Calculated properties

Formula & Symmetry & System & Theory & Remark & Result & measured \\
\hline
Ti3NbFe2 & P4/mmm & - & HSE06 & - & C33 305.0 GPa; C44 109.2 GPa; ν (Hill average) 0.259; longitudinal wave speed c$_L$ in a polycrystal 6.918 km s⁻¹; speed of sound (shear waves, polycrystal) 3.944 km s⁻¹; Debye temperature Θ$_D$ from the average sound velocity 538.1 K & - \\
TiNi4Cu5 & P4/mmm & on the lattice of TiNi4Al5 & mBEEF & - & DOS spin polarization near E$_F$ -30.67 %; maximum site-projected spin moment 0.830 μ_B & - \\
calcium manganese molybdenum oxide (Ca$_2$MnMoO$_6$) & I4/m, no. 87 & - & AM05+SOC & doubtful & density of states within about 0.2 eV of the Fermi energy 0.338 states/eV per atom; maximum site-projected spin moment 2.292 μ_B; magnitude of the largest atomic orbital magnetic moment 0.041 μ_B & - \\
Ti-Co-Rh compound Ti$_2$Co$_3$Rh$_3$ & R-3m, no. 166 & - & LDA & - & density of states within about 0.2 eV of the Fermi energy 1.269 states/eV per atom & - \\
LiPbSeF & P4/nmm, no. 129 & - & WC & - & compression modulus 54 GPa & - \\
ordered Cd$_{0.5}$Hg$_{0.5}$Se$_{0.75}$S$_{0.25}$ & Pm, no. 6 & - & HSE06 & - & ΔE$_f$ -0.5 eV atom⁻¹ & - \\
Pd3Si4 & C2/m & -1% biaxial strain in the (001) plane & PBEsol & doubtful & strain energy 1.625 meV per atom & - \\
Ti2Bi & I4/mmm & at 2 GPa & r²SCAN & - & length of lattice vector a 4.090 Å; c-axis length 14.33 Å; crystallographic density D$_x$ 8.441 g/cm3; ⟨d$_{NN}$⟩ 2.880 Å; shortest Ti–X distance (X in the first shell) 2.874 Å; maximum first-shell Ti–neighbour separation r$_{max}$ 2.991 Å & - \\
dinickel silicide (Ni$_2$Si) & Pnma, no. 62 & -1% [010] uniaxial strain & r²SCAN & - & length of lattice vector a 4.971 Å; b lattice parameter 3.657 Å; c-axis length 7.022 Å; crystallographic density D$_x$ 7.570 g/cm3; ⟨d$_{NN}$⟩ 2.292 Å; shortest Si–X distance (X in the first shell) 2.282 Å & Ni2Si (orthorhombic Co2Si-type, Pnma): a = 7.061, b = 4.992, c = 3.741 Å (300 K, Pbnm setting, powder x-ray diffraction, on the paper's own axes); unstrained Ni2Si (Pnma): density = 7.2 g/cm³ (290 K) \\
calcium tin chloride (CaSnCl$_6$) & R-3, no. 148 & - & r²SCAN & - & average volume per atom 26 A^3/atom & - \\
Fe-Pd compound Fe$_7$Pd & I4/mmm, no. 139 & - & vdW-DF2 & - & density of states within about 0.2 eV of the Fermi energy 0.864 states/eV per atom; DOS spin polarization near E$_F$ -48.89 %; maximum site-projected spin moment 2.694 μ_B & - \\
silver fluoride (AgF) & - & ultrathin sheet, -1% equibiaxial in-plane strain & HSE06 & - & calculated energy gap 1.6 eV & - \\
C10H4Br2N4S4 & P21/c & at 4 GPa & r²SCAN+D3(BJ) & - & maximum first-shell H–neighbour separation r$_{max}$ 1.080 Å; volumetric change -16.15 % & - \\
C15Bi2O15W3 & P-1 & at 1.5 GPa & LDA & doubtful: the cell isn't fully relaxed & average volume per atom 14 A^3/atom & C15Bi2O15W3 (P-1) at ambient pressure: volume = 17.61 Å³/atom (diffraction) \\
strontium cobalt platinum silicide (Sr$_2$CoPt$_3$Si$_4$) & P-4m2, no. 115 & - & WC & - & density of states within about 0.2 eV of the Fermi energy 0.467 states/eV per atom; DOS spin polarization near E$_F$ 1.78 %; maximum site-projected spin moment 0.834 μ_B & - \\
barium copper manganese telluride (BaCuMnTe$_3$) & P2$_1$/m, no. 11 & - & PBEsol & - & average first-shell bond length around the Te site 2.721 Å & - \\
potassium hexaiodoplatinate (K$_2$PtI$_6$) & P4/mnc, no. 128 & - & HSE06@PBE & - & calculated energy gap 1.4 eV & optical gap = 1.36 eV (powder) \\
sodium bismuth tin oxide (NaBiSn$_2$O$_6$) & C2/m, no. 12 & - & MACE-MPA-0 (machine-learned potential) & - & compression modulus 48 GPa & - \\
rubidium scandium gallium fluoride (RbScGaF$_7$) & Amm2, no. 38 & -1.2% [001] uniaxial strain & PBEsol & - & average volume per atom 13 A^3/atom & - \\
vanadium cobalt nickel silicide (V$_4$CoNi$_3$Si$_4$) & Pmm2, no. 25 & at a pressure of 4 GPa & HSE06 & - & density of states within about 0.4 eV of the Fermi energy 0.300 states/eV per atom & - \\
V2Bi5O12 & C2/m & spins ferromagnetic & HSE12s & - & maximum site-projected spin moment 0.618 μ_B & - \\
HfSnPt2S8 & C2/m & - & HSE06 & - & calculated energy gap 0.5 eV & - \\
O$_{4}$PdPtRb$_{2}$ & P1 & - & SevenNet-0 (machine-learned potential) & - & Hill-averaged shear modulus G$_H$ 11.65 GPa; Hill Young's modulus E$_H$ 31.05 GPa; ω$_{max}$(Γ) of the simulation cell 545.0 cm-1; ΔE vs. Amm2 order 4.865 meV per atom; ν (Hill average) 0.332; longitudinal wave speed c$_L$ in a polycrystal 3.067 km s⁻¹ & - \\
Ge5Si3C6 & Cm & +1% biaxial strain in the (001) plane & LDA & - & density of states within about 0.4 eV of the Fermi energy 0.092 states/eV per atom & - \\